At the DFT (r2SCAN) level, BaSrWMoO8 (I-4, tetragonal) (remark: without LO-TO splitting) shows a top optical phonon of 940 cm-1.
According to PET-MAD-S 1.6 (machine-learned potential), antiferrodistortive SrTiO3 (shear strain of +1.2% between the [110] and [001] directions) (remark: without LO-TO splitting) has a top optical phonon of 813 cm-1. In experiments on unstrained SrTiO3 (cubic perovskite, Pm-3m), the highest zone-centre phonon is 544 cm⁻¹ (single crystal, 300 K, infrared ellipsometry).
According to DFT (PBEsol), NbRh2Hg (I4/mmm, tetragonal) ((001)-plane biaxial strain: -2%) (remark: without LO-TO splitting) has a top optical phonon of 206 cm-1.
At the PBEsol+SOC level, L12 MnPt3 shows a density of states within about 0.2 eV of the Fermi level of 0.860 states/eV per atom, a largest spin moment on one atom of 3.698 μB and a largest orbital moment on one atom, in size of 0.018 μB. Experimentally, it has an ordered moment of 3.6 μB (for Mn).
According to hybrid DFT (HSE06), VNiSi (Imma, orthorhombic) has a lowest optical phonon at the zone centre (negative if imaginary) of 123.6 cm⁻¹.
At the DFT (r2SCAN) level, vacancy-ordered double perovskite Cs2SnCl6 shows a volume of 31.8 Å³/atom. In the lab, Cs2SnCl6 (Fm-3m) shows a volume of 30.78 Å³/atom (diffraction).
At the HLE16 level, Cs2KInBr2Cl2 (P2/m, monoclinic) (remark: doubtful) shows a hole mass (harmonic mean over directions) of 2.358 m_e.
At the hybrid DFT (HSE06) level, AlSe (Pnnm, orthorhombic) (remark: doubtful: it includes the strain energy of another functional's geometry) shows an energy of formation of -0.78 eV/atom.
At the DFT (PBEsol) level, Zr4CoCu (Cmmm, orthorhombic) shows a volume of 18.1 Å³/atom.
At the TM level, RuAl7 (P-1, triclinic) shows a density of states within about 0.2 eV of the Fermi level of 0.461 states/eV per atom.
According to N12, La2Zn2AlGa (Cm, monoclinic) has a volume of 22.1 Å³/atom.
According to PET-OMat-S (machine-learned potential), In3GaP3Sb (R3m, rhombohedral) (-3% uniaxial strain parallel to [1-100]) has a volume of 26.9 Å³/atom.
According to DFT (r2SCAN), Ta2MoIr (P4/mmm, tetragonal) (remark: doubtful: differences from other cells or methods may come from unequal k-meshes, smearings or other settings) has a lowest optical phonon at the zone centre (negative if imaginary) of 106.9 cm⁻¹.
At the PET-OMAD-S (machine-learned potential) level, Al6N4PAs (P3m1, trigonal) (remark: without LO-TO splitting) shows a top optical phonon of 763 cm-1.
According to PET-OMat-S (machine-learned potential), Hg4Se3Te (R3m, rhombohedral) has a lowest optical phonon at the zone centre (negative if imaginary) of 17.84 cm⁻¹.
According to HSE06+D3(BJ), CuCl3 (C2/m, monoclinic) (-3.6% strain along [001], no Poisson relaxation) has a net moment of 0.00 μB/atom.
At the HSE06+BSE level, SrCa2O3 (P-3m1) shows a refractive index at 589 nm with excitons of 2.027.
At the WC level, HfZn2 (P-3m1, trigonal) shows a density of states within about 0.2 eV of the Fermi level of 0.351 states/eV per atom.
At the BLYP level, VRh (Pm-3m, cubic) (remark: without LO-TO splitting) shows a top optical phonon of 130 cm-1.
At the r2SCAN+D3(BJ) level, ReMo2S3Se2Te (Cm) shows a density of states within about 0.4 eV of the Fermi level of 0.527 states/eV per atom and a highest zone-centre vibration of the computed cell of 403.3 cm⁻¹.
According to hybrid DFT (HSE06), AuLiCu2 (P4/mmm, tetragonal) has a lowest optical phonon at the zone centre (negative if imaginary) of 123.9 cm⁻¹.
At the DFT (PBEsol) level, RbNaZrF6 (P312, trigonal) shows a theoretical smallest direct gap of 7.196 eV.
At the DFT (PBEsol) level, BaCuBi (P-6m2, hexagonal) shows a density of states within about 0.2 eV of the Fermi level of 0.319 states/eV per atom and a mean Fermi velocity of 2.074 10⁵ m/s.
At the DFT (r2SCAN) level, Sc2Au3Zn (P-3m1, trigonal) shows a volume of 18.1 Å³/atom.